{"formula": "ReO3-type O3W", "case": "(001) plane strained biaxially by -1%", "xc": "PET-OMAD-S (machine-learned potential)", "cell volume per atom [Å³ per atom]": 13.5, "measured": "unstrained O3W (P21/c): volume = 13.24 Å³/atom (diffraction)"}
{"formula": "MoN2Zr", "sg": "Pnnm, no. 58", "xc": "PBE", "cell volume per atom [Å³ per atom]": 11.2}
{"formula": "STeTi", "sg": "P-3m1, no. 164", "xc": "PBE+D3(BJ)", "cell volume per atom [Å³ per atom]": 22.3}
{"formula": "MgS2SeZn2", "sg": "P3m1, no. 156", "xc": "PET-MAD-S 1.6 (machine-learned potential)", "cell volume per atom [Å³ per atom]": 21.7}
{"formula": "NaBiF4", "sg": "R-3m", "xc": "LDA", "cell volume per atom [Å³ per atom]": 14.1}
{"formula": "HfMo2O8Zr", "sg": "C222, no. 21", "xc": "PET-OMat-S (machine-learned potential)", "cell volume per atom [Å³ per atom]": 14.0}
{"formula": "GaBNP", "sg": "P3m1", "xc": "rev-vdW-DF2", "cell volume per atom [Å³ per atom]": 13.0}
{"formula": "CuLaOS", "sg": "P4/nmm, no. 129", "xc": "PBE", "cell volume per atom [Å³ per atom]": 17.1, "measured": "volume = 17.00 Å³/atom (diffraction)"}
{"formula": "AlCoNiPt", "sg": "Pmmm, no. 47", "case": "[001] axis strained uniaxially by -1%", "xc": "PET-OMat-S (machine-learned potential)", "cell volume per atom [Å³ per atom]": 12.6}
{"formula": "GeO8Si2Sn", "sg": "Pmmm, no. 47", "case": "[010] axis strained uniaxially by +0.5%", "xc": "PBEsol", "cell volume per atom [Å³ per atom]": 9.4}
{"formula": "Heusler LiNi2Sn", "xc": "PBEsol", "cell volume per atom [Å³ per atom]": 12.9, "measured": "volume = 13.25 Å³/atom (diffraction)"}
{"formula": "Ag3AsO4", "sg": "P-43n, no. 218", "xc": "PBEsol", "cell volume per atom [Å³ per atom]": 14.2, "measured": "volume = 14.31 Å³/atom (diffraction)"}
{"formula": "Cd2SSe", "sg": "P3m1", "xc": "PET-OMat-S+D3(BJ) (machine-learned potential)", "cell volume per atom [Å³ per atom]": 26.9}
{"formula": "Ta3WC4", "sg": "R-3m", "case": "at 20 GPa", "xc": "PET-OMAD-S (machine-learned potential)", "cell volume per atom [Å³ per atom]": 10.2}
{"formula": "PbCdH4", "sg": "P4/mmm", "case": "at 6 GPa", "xc": "PET-OMAD-S (machine-learned potential)", "cell volume per atom [Å³ per atom]": 11.0}
{"formula": "CdZnSn2O6", "sg": "R3", "xc": "MACE-MPA-0 (machine-learned potential)", "cell volume per atom [Å³ per atom]": 12.7}
{"formula": "I5Pb2Rb", "sg": "I4/mcm, no. 140", "case": "at p = 4 GPa", "xc": "PBEsol+D3", "cell volume per atom [Å³ per atom]": 32.5}
{"formula": "Al3P2As", "sg": "P3m1", "xc": "PBEsol", "cell volume per atom [Å³ per atom]": 21.3}
{"formula": "L10 IrTa", "xc": "PBE", "cell volume per atom [Å³ per atom]": 16.1, "measured": "IrTa (Pmma): volume = 15.47 Å³/atom (diffraction)"}
{"formula": "Mg3P2", "sg": "Pn-3m, no. 224", "case": "(111) plane strained biaxially by -1.5%", "xc": "PBE", "cell volume per atom [Å³ per atom]": 21.3, "measured": "unstrained Mg3P2 (Pn-3m): volume = 20.75 Å³/atom (diffraction)"}
{"formula": "Cu5NiSn2", "sg": "Amm2", "xc": "r²SCAN", "cell volume per atom [Å³ per atom]": 13.8}
{"formula": "ordered Al0.5In1.5O3", "sg": "R3, no. 146", "xc": "PBE", "cell volume per atom [Å³ per atom]": 12.0}
{"formula": "CHf2S MAX phase", "sg": "P6_3/mmc, no. 194", "xc": "PBEsol", "cell volume per atom [Å³ per atom]": 14.6}
{"formula": "CdZn4Se5", "sg": "I-4m2", "case": "+2.4% biaxial strain in the (001) plane", "xc": "Stillinger-Weber (force field)", "cell volume per atom [Å³ per atom]": 24.3}